First-principles data

compound & space group & system & method & remark & result & experiment \\
\hline
ZrAg$_{5}$Sn$_{2}$ & Pmm2 & Bi substitutional on Sn (Bi$_\text{Sn}$) (site 1 of 2), substituted fraction x = 1/8 & r²SCAN & - & a 4.706 Å; b-axis length 5.896 Å; lattice parameter c 5.751 Å; average nearest-neighbor distance at the 12-coordinate dopant site 3.128 Å; lattice volume change on a per-atom basis 1.383 % & - \\
Zr$_{2}$NiPtGe$_{2}$ & P$\bar{4}$m2 & - & r²SCAN & - & directionally averaged hole effective mass (harmonic mean) 0.491 m0 & - \\
(11$\bar{2}$0)-oriented MgBC surface & P$\bar{6}$m2 & 7.1 Å thick film & PBE & - & electronic DOS in a window of about ±0.2 eV centered on the Fermi energy 0.201 states/eV per atom & - \\
Co$_{2}$RuNi$_{2}$Si$_{10}$ & Imm2 & - & GFN1-xTB (tight binding) & - & volume 15 Å³/atom & - \\
HfPtSSe3 & Cm & - & PBE+D3(BJ) & - & directionally averaged hole effective mass (harmonic mean) 0.528 m0; G$_{H}$ 21.61 GPa; Young's modulus E in the Hill approximation 55.65 GPa; Hill-averaged Poisson ratio 0.287 & - \\
Sr$_{2}$TiSnO$_{6}$ & P4/mmm & - & r²SCAN & doubtful: it includes the strain energy of another functional's geometry & enthalpy of formation -3.0 eV/atom & - \\
InGa2Al9N12 & P31m & - & PBEsol & - & enthalpy of formation -1.2 eV/atom & - \\
MnNiCl$_{4}$ & - & isolated sheet & revPBE & - & electron affinity χ 5.5 eV & - \\
Tl$_{3}$SbS$_{3}$ & R3m & - & PBE & - & computed largest E$_{g}$ near the Fermi energy 1.517 eV; computed E$_{LUMO}$ − E$_{HOMO}$ 1.517 eV & band gap = 1.48 eV (direct) \\
(11$\bar{2}$0)-oriented InGaAlAs$_{3}$ surface & P3m1 & 8.3 Å thick film & PBE & - & valence band maximum below the vacuum level 5.1 eV & - \\
NaInTe2 & I4/mcm & (101) surface, 10.8 Å film & PBE & - & electron affinity χ 4.0 eV & - \\
ordered PtTe$_{0.25}$S$_{0.75}$Se & P3m1 & - & PBE & - & computed E$_{LUMO}$ − E$_{HOMO}$ 0.000 eV & - \\
GaP & - & neutral missing Ga atom (v$_\text{Ga}$), simulation box of 32 atoms & PBEsol & - & average outward movement of the atoms coordinating the defect site -0.151 Å; maximum host-atom displacement 0.151 Å & - \\
ordered Sr$_{0.5}$Ca$_{0.5}$TiO$_{3}$ & I$\bar{4}$2m & - & r²SCAN & - & volumetric mass density 4.567 g/cm^3; ⟨d$_{NN}$⟩ 2.069 Å; a 5.443 Å; lattice parameter c 7.842 Å; average bond length from Ca to its 8 closest atoms 2.591 Å; average bond length from Sr to its 8 closest atoms 2.649 Å & - \\
ordered W$_{0.5}$Mo$_{0.5}$STe & - & isolated sheet, at an in-plane biaxial strain of +2.4% & LDA & - & valence band maximum below the vacuum level 5.4 eV & - \\
KY$_{2}$CuS$_{4}$ & Cmcm & - & PET-OMAD-S (machine-learned potential) & - & volume 22 Å³/atom & volume = 22.50 Å³/atom (diffraction) \\
Zr$_{3}$CN$_{2}$ & I4/mmm & neutral missing Zr atom (v$_\text{Zr}$) (next to 1 C and 5 N), 30-atom cell, μ$_{i}$ = μ$_{i}$(pure element) & r²SCAN & - & formation energy 3.8 eV & - \\
ordered Hf$_{0.5}$Zr$_{0.5}$Mo$_{2}$ & F$\bar{4}$3m & neutral missing Zr atom (v$_\text{Zr}$), 24-atom cell, μ$_{i}$ = μ$_{i}$(pure element) & PET-MAD-S 1.6 (machine-learned potential) & - & formation energy 4.3 eV & - \\
hexagonal La2O3 & P-3m1 & - & PBE+D3(BJ) & doubtful: it includes the strain energy of another functional's geometry & enthalpy of formation -3.5 eV/atom & formation enthalpy = -1790 kJ/mol (A-type hexagonal, 298 K) \\
(010)-oriented InSn surface & C2/m & 5.1 Å thick film & PBE & doubtful: it includes the strain energy of another functional's geometry & surface energy σ 0.3 J m⁻² & - \\
GeSn2N4 & Pm & Al substituting for Sn (site 1 of 4), 12.5% Al & PBE+D3(BJ) & - & computed largest E$_{g}$ near the Fermi energy 0.790 eV; computed E$_{LUMO}$ − E$_{HOMO}$ 0.000 eV & - \\
ordered Ge$_{0.5}$Si$_{0.5}$P & Cm & isolated sheet, layer number N = 1 & PBE0@PBE & - & valence band maximum below the vacuum level 6.4 eV & - \\
(110)-oriented Nb$_{2}$TaCN$_{2}$ surface & I4mm & 8.8 Å thick film & r²SCAN & - & computed band-gap energy 0.0 eV & - \\
FeCoB$_{2}$ & Pmn2$_{1}$ & - & r²SCAN & - & electronic DOS in a window of about ±0.4 eV centered on the Fermi energy 0.467 states/eV per atom; spin polarization P close to the Fermi level -41.19 %; maximum site-projected spin moment 1.671 μ_B & - \\
ordered CuIn$_{0.5}$Ga$_{0.5}$O$_{2}$ & C2/m & neutral missing In atom (v$_\text{In}$), simulation box of 32 atoms & r²SCAN & - & average outward movement of the atoms coordinating the defect site 0.168 Å; maximum host-atom displacement 0.229 Å & - \\
Zr2TiN3 & P-3m1 & (10-10) surface, 5.5 Å film & PBE & - & electronic DOS in a window of about ±0.2 eV centered on the Fermi energy 0.573 states/eV per atom & - \\
Ga2AlP3 & P3m1 & neutral Al vacancy (site 1 of 2), 36-atom cell, from the pure elements & PBEsol & doubtful & formation energy 4.9 eV & - \\
CdBiS$_{2}$I & C2/m & - & PBEsol & - & enthalpy of formation -0.5 eV/atom & - \\
ordered Mg$_{0.5}$Zn$_{0.5}$O & P4/mmm & - & PBE+D3 & - & volume 10 Å³/atom & - \\
Li$_{4}$CaN$_{2}$ & I4$_{1}$/amd & - & PBEsol & - & volume 13 Å³/atom & - \\
TiTaSi4 & F222 & Sc substituting for Ta, 16.7% Sc & PBEsol & - & electronic DOS in a window of about ±0.4 eV centered on the Fermi energy 0.273 states/eV per atom & - \\
Mo$_{3}$SSe$_{5}$ & Cm & isolated sheet, layer number N = 1 & PBE+D3(BJ) & - & cleavage energy 0.5 J m⁻² & - \\